| Crystal | Symmetry | Case | Functional | Remark | Result | observed |
|---|---|---|---|---|---|---|
| S₅TaY₂ | P-1, No. 2 | - | r2SCAN+rVV10 | - | density 4.61 g/cm³; energy above competing phases 51 meV/atom; cohesive energy 5.97 eV/atom | - |
| Al₃NO₃ | R-3m, No. 166 | - | r²SCAN | - | bulk modulus 234 GPa | - |
| Chevrel-phase Mo₆NiTe₈ | P-1, No. 2 | - | r²SCAN | - | shear modulus 24 GPa; Young's modulus 62 GPa | - |
| In₂PdSe₆Si | P-1, No. 2 | - | r2SCAN+rVV10 | - | calculated band gap 0.79 eV | - |
| MgInAlSiS6 | P31 | - | r²SCAN | - | shear modulus 18 GPa; Young's modulus 46 GPa | - |
| Cu₅FTe₂ | P2₁/c, No. 14 | - | r2SCAN+rVV10 | - | volume 16.8 Å³ per atom | - |
| N₂O₇Si | P-1, No. 2 | - | r2SCAN+rVV10 | - | calculated least direct gap 3.61 eV | - |
| BeI₄Sr(001) slab | I4₁/a, No. 88 | - | r²SCAN | - | surface energy 0.12 J/m² | - |
| Bi₃V(001) slab | Pnma, No. 62 | - | r2SCAN+rVV10 | perhaps lowered by a distortion | surface energy 0.48 J/m² | - |
| LuNi₄Sn₂(310) slab | I4/mcm, No. 140 | non-spin-polarized | r²SCAN | - | surface energy 1.35 J/m² | - |
| Al₃HfSi | Pbcm, No. 57 | - | r²SCAN | - | net magnetic moment 0.00 μB per atom | - |
| MnAs2O4 | P42/mbc | - | HSE06 | - | calculated least direct gap 3.25 eV | - |
| γ-dinickel orthosilicate | - | - | r2SCAN+U | - | density 5.32 g/cm³; energy above competing phases -7 meV/atom | density = 5.35 g/cm³ (spinel) |
| Ba₃HfO₅ | Aem2, No. 39 | - | r²SCAN | - | formation energy -3.26 eV per atom | - |
| CoNi₂Si₃V₃(101) slab | Pnma, No. 62 | - | r²SCAN | - | work function 4.25 eV | - |
| BaFe2TeO6 | Cmc21 | - | r²SCAN | - | shear modulus 32 GPa; Young's modulus 84 GPa | - |
| C₂₃F₁₂K₂NPSi | P1, No. 1 | - | r2SCAN+rVV10 | - | density 2.33 g/cm³; cohesive energy 6.32 eV/atom | - |
| Cu₇MgO₁₄Rh₆ | P-1, No. 2 | - | r²SCAN | - | density 6.63 g/cm³; energy above competing phases 92 meV/atom; cohesive energy 4.49 eV/atom | - |
| O₁₃Sn₄Ta₂Zr₂ | P1, No. 1 | - | r²SCAN | - | formation energy -2.59 eV per atom | - |
| wurtzite beryllium telluride | P6₃mc, No. 186 | - | r2SCAN+rVV10 | - | formation energy -0.46 eV per atom | - |
| Ti2SiO6 | P42/mnm | - | r²SCAN | - | calculated least direct gap 1.83 eV | - |
| Li3BP2O8 | P-1 | - | r²SCAN | - | volume 10.0 Å³ per atom | volume = 9.97 Å³/atom (293 K, diffraction) |
| GaN₂Zn | Pna2₁, No. 33 | - | r²SCAN | - | density 5.85 g/cm³; energy above competing phases 310 meV/atom; cohesive energy 3.50 eV/atom; states at Fermi level 0.54 per eV per atom | - |
| Cl₄OV₂ | C2/m, No. 12 | - | HSE06+D3 | - | largest atomic moment 1.40 μB; magnetisation 0.00 T; lead of parallel spins over the best other order -7 meV per magnetic atom | - |
| CdCr3S4 | Pmn21 | - | r²SCAN | - | shear modulus 18 GPa; Young's modulus 47 GPa | - |
| MgSrTe₂ | P-3m1, No. 164 | - | r2SCAN+rVV10 | - | formation energy -1.47 eV per atom | - |
| B₃Fe₅ | I4/mcm, No. 140 | double counting: fixed, bands: r2scan, kelvin: 600 | r2SCAN+DMFT at 600 K with a fixed double counting, paramagnetic | - | paramagnet's gap by DMFT 0.0 eV; paramagnet's largest lasting local moment along one axis by DMFT 0.90 μB; largest instantaneous local moment along one axis by DMFT 1.93 μB | - |
| Mo2Fe3Si | P4332 | (100) surface | r²SCAN | - | surface energy 2.91 J/m² | - |
| CdSe₂TeZn₂(31-1) slab | Cc, No. 9 | - | r2SCAN+rVV10 | - | surface energy 0.44 J/m² | - |
| WO3 | P-421c | (100) surface | r2SCAN+rVV10 | - | surface energy 0.84 J/m² | - |
| AlN₅Ti₃ | C2/m, No. 12 | - | r²SCAN | - | net magnetic moment 0.00 μB per atom | - |
| GaGeMn₂ | I4/mmm, No. 139 | - | r²SCAN | - | shear modulus 51 GPa; Young's modulus 129 GPa | - |